* Cu3PSe4 [I-42m]: TPSSh calculated Eg 0.83 eV; vs observed: Cu3PSe4 (Pmn21): band gap 1.35 eV (optical band gap)
* intermetallic Nb4MnRu [Amm2]: PBEsol average DOS within approximately ±0.4 eV of the Fermi level 0.730 states/eV per atom, ΔE relative to the Pmmn configuration 2.015 meV/atom
* CaTiN2O8 [C2/m]: HSE06 calculated smallest valence-to-conduction band gap at the same k-point 3.336 eV
* Cd3MgSe4 [R3m]: HSE06 volumetric mass density 4.963 g cm⁻³, mean nearest-neighbour distance 2.628 angstrom, lattice parameter a 4.313 angstrom, lattice constant c 42.20 angstrom, average of the 4 shortest interatomic distances from the Mg site 2.600 angstrom
* titanium niobium oxide (TiNbO4) [C2/m]: PBEsol (remark: doubtful: the average over energy may be far from the value at the Fermi level itself, and can even change the other way) average DOS within approximately ±0.4 eV of the Fermi level 0.522 states/eV per atom
* intermetallic Ca2MgRu2 [Immm]: PBEsol average DOS within approximately ±0.2 eV of the Fermi level 0.354 states/eV per atom, Voigt–Reuss–Hill shear modulus 31.77 GPa, Young's modulus (Voigt–Reuss–Hill average) 83.63 GPa, νH 0.316, polycrystalline P-wave velocity 4.976 km/s, transverse acoustic velocity vT in polycrystalline form 2.579 km/s
* intermetallic Ta2WCo5 [Pmmm]: WC (remark: doubtful: it includes the strain energy of another functional's geometry) formation energy -0.14 eV per atom
* In2SnBr2I4 [C2/m]: HSE06 mean atomic volume 41.3 A^3/atom
* Sn4GeSi3 [P3m1], at 2 GPa: PET-OMAD-S (machine-learned potential) mean atomic volume 26.0 A^3/atom
* TiSSe [I2_12_12_1], uniaxial strain ε = +1% along [010]: PBEsol lowest optical phonon frequency at Γ (imaginary shown as negative) 52.12 1/cm, average high-frequency dielectric constant 8.653, long-wavelength refractive index n∞ averaged over polarisation directions 2.942
* SiGe [Pmma]: LDA (remark: doubtful: it includes the strain energy of another functional's geometry) ΔE relative to the P4322 configuration 0.190 meV/atom
* cubic perovskite CaVO3: r2SCAN formation energy -2.99 eV per atom